First-principles data

rutile SnO2 (P42/mnm) / DFT-PBE / elastic constant C33 376.2 GPa / elastic constant C44 84.61 GPa / Poisson's ratio (Hill average) 0.289 / longitudinal speed of sound in a polycrystal 6.545 km/s / transverse speed of sound in a polycrystal 3.564 km/s / elastic Debye temperature 509.0 K [measured: C33 449 GPa (single crystal, ultrasonic pulse superposition), C44 103.7 GPa (single crystal), Poisson's ratio 0.29 (single crystal, Voigt-Reuss-Hill average of ultrasonic elastic constants), longitudinal speed of sound 6.95 km/s (cassiterite), transverse speed of sound 3.81 km/s, Debye temperature 570 K]
rock-salt vanadium monoxide, under biaxial strain of +1.5% in the (110) plane / DFT (LDA) / density of states within about 0.4 eV of the Fermi level 0.825 states/eV per atom / largest spin moment on one atom 1.402 μB